DFT results

tetragonal MoWTa6 (I4/mmm, tetragonal) (ε_biax = +0.5% in the (110) plane) was studied in EAM (force field), where its energy relative to the unstrained cell equals 0.682 meV/atom and its mean in-plane stress, positive in tension equals 1.250 GPa.
Within r2SCAN, tetragonal Co2FeGe (P4/mmm, tetragonal) (remark: doubtful: it includes the strain energy of another functional's geometry) is found to have an energy of formation of -0.2 eV/atom. In the lab, Co2FeGe (Fm-3m) shows a formation enthalpy of -46 kJ/mol (give or take 0.022, at 298 K, by direct synthesis calorimetry).
orthorhombic Pt3Ta (Pmmn, orthorhombic) was studied in PBEsol, where its density of states within about 0.4 eV of the Fermi level equals 0.537 states/eV per atom, its shear modulus (Hill average) equals 103.3 GPa, its Young's modulus (Hill average) equals 277.3 GPa, its Poisson's ratio (Hill average) equals 0.342, its longitudinal speed of sound in a polycrystal equals 4.561 km/s and its transverse speed of sound in a polycrystal equals 2.234 km/s.
triclinic BeLi2SiTe4 (P1, triclinic) (ε_biax = +1.5% in the (001) plane) was studied in HSE06, where its mean electron mass equals 0.55 m_e.
K2NiF4-type C2S was studied in LDA, where its elastic constant C33 equals 351.4 GPa, its elastic constant C44 equals 115.0 GPa, its Poisson's ratio (Hill average) equals 0.232, its longitudinal speed of sound in a polycrystal equals 9.285 km/s, its transverse speed of sound in a polycrystal equals 5.485 km/s and its elastic Debye temperature equals 832.6 K.
Within BEEF-vdW, yttrium hypocarbide electride is found to have a density of states within about 0.2 eV of the Fermi level of 0.901 states/eV per atom and a mean Fermi velocity of 2.107 10⁵ m/s.
trigonal AcLi2NaP2 (P-3m1, trigonal) was studied in PET-OMat-S (machine-learned potential), where its elastic constant C44 equals 43.94 GPa, its Poisson's ratio (Hill average) equals 0.176, its longitudinal speed of sound in a polycrystal equals 4.780 km/s, its transverse speed of sound in a polycrystal equals 2.998 km/s and its elastic Debye temperature equals 360.0 K.
Within HSE06, tetragonal copper aluminium diselenide (P4_2/m, tetragonal) is found to have a computed band gap of 3.8 eV. Measurements on CuAlSe2 (I-42d) find a band gap of 2.67 eV (direct).
monoclinic Ni3S (C2/m, monoclinic) (under 15 GPa) was studied in PBEsol, where its density of states within about 0.2 eV of the Fermi level equals 0.854 states/eV per atom.
URh2Ge2 (I4/mmm) was studied in OFR2, where its net moment equals 0.0 μB/atom.
Within r2SCAN, tetragonal Rh4ZrY3 (P4/mmm, tetragonal) (ε_biax = +1% in the (001) plane) is found to have a strain normal to the (001) plane of -0.882 %.
KMnCl3 (Pm-3m) (at 4 GPa) was studied in PBEsol+SOC, where its largest spin moment on one atom equals 4.243 μB and its largest orbital moment on one atom, in size equals 0.005 μB. Experiment gives KMnCl3 (β, Pnma) at ambient pressure an ordered moment of 3.78 μB (for Mn, spiral magnetic structure).